DFT results

crystal  symmetry  theory  remark  maximum zone-center phonon frequency (no LO-TO splitting) [cm^-1]  measured
rhombohedral ordered Ga₀.₂Al₀.₈P₀.₈As₀.₂  No. 160  PBEsol  without LO-TO splitting  466  -
monoclinic ordered In₀.₄Ga₀.₂Al₀.₄P  No. 8  PET-OMat-S (machine-learned potential)  without LO-TO splitting  423  -
rhombohedral HfNbW₂C₃  No. 160  PET-OMat-S (machine-learned potential)  without LO-TO splitting  678  -
rhombohedral PbSiGe₂  No. 160  PBE  without LO-TO splitting  343  -
rhombohedral ordered K₀.₅Na₀.₅I  No. 166  PBEsol  without LO-TO splitting  151  -
WMoGe2Si2  Amm2  PET-OMat-S (machine-learned potential)  without LO-TO splitting  352  -
Pt4Pd  C2/m  EAM (force field)  without LO-TO splitting  183  -
rhombohedral In₄NP₂As  No. 160  PBE  without LO-TO splitting  473  -
rhombohedral Pb₃CdTe₄  No. 166  MACE-MPA-0 (machine-learned potential)  without LO-TO splitting  129  -
Ti2GaAl  Pmmm  PET-OMAD-S (machine-learned potential)  without LO-TO splitting  317  -
orthorhombic Co₄Pd  No. 71  EAM (force field)  without LO-TO splitting  284  -
orthorhombic MnCoB₄  No. 25  PET-OMat-S (machine-learned potential)  without LO-TO splitting  849  -
trigonal Ge₃SSeTe  No. 156  SevenNet-l3i5 (machine-learned potential)  doubtful: it relaxed to a cell whose proportions differ from the given one's by over 8%; without LO-TO splitting  249  -
orthorhombic WMo₂Si₆  No. 21  PET-OMat-S (machine-learned potential)  without LO-TO splitting  414  -
monoclinic HgZn₅Te₆  No. 8  SevenNet-0 (machine-learned potential)  without LO-TO splitting  164  -
monoclinic TaReSi₄  No. 12  PBE  without LO-TO splitting  419  -
rhombohedral Na₃Ag₂Cl₅  No. 166  PET-MAD-S 1.6 (machine-learned potential)  without LO-TO splitting  240  -
monoclinic magnesium metasilicate  No. 12  rigid-ion Morse (force field)  without LO-TO splitting  983  MgSiO3 (R-3): highest zone-centre phonon 802 cm⁻¹ (powder, 293 K, Raman spectroscopy)
In2NCl  Pmn21  LDA  without LO-TO splitting  663  -
trigonal ordered Hg₀.₅Zn₀.₅Se  No. 156  SevenNet-l3i5 (machine-learned potential)  without LO-TO splitting  186  -
orthorhombic WFeCo₂P₂  No. 31  MACE-MPA-0 (machine-learned potential)  without LO-TO splitting  417  -
rhombohedral MgRuN₂  No. 160  SevenNet-l3i5 (machine-learned potential)  without LO-TO splitting  587  -
monoclinic CoCu  No. 12  EAM (force field)  without LO-TO splitting  303  -
cubic MoCoSi  No. 216  PBE  without LO-TO splitting  318  -